First-principles data

Crystal & Space group & Case & Functional & Remark & Electron affinity (EA) [eV] & experimental value \\
\hline
potassium gold sulfide (KAuS) & Cmcm, orthorhombic & (100)-oriented surface, film thickness 6.3 Å & DFT (PBEsol) & - & 2.60 & - \\
SnSSe & P3m1, trigonal & two-dimensional crystal, 5-layer-thick film & PBE+D3(BJ) & doubtful & 5.57 & - \\
HgZnSeTe & R3m, rhombohedral & (11-20)-oriented surface, film thickness 8.6 Å & PBEsol+D3 & - & 4.14 & - \\
α-MoO3 & Pnma & sheet, 2 layers & PBE0@PBE & - & 6.00 & MoO3 (Pnma): electron affinity 6.4 eV \\
wurtzite ZnTe & - & (11-20)-oriented surface, film thickness 6.5 Å & DFT (PBE) & - & 3.43 & ZnTe (F-43m): electron affinity 3.53 eV \\
cesium platinum hydride (Cs2PtH6) & Fm-3m, cubic & (110)-oriented surface, film thickness 12.5 Å & DFT (PBEsol) & - & 1.47 & - \\
Sb2S3 & C2/m, monoclinic & two-dimensional crystal, 3-layer-thick film & HSE06@PBE & - & 4.67 & - \\
α-Sn & Fd-3m & (110) surface, 11.5 Å film, hydrogen-capped & DFT (PBE) & - & 4.07 & - \\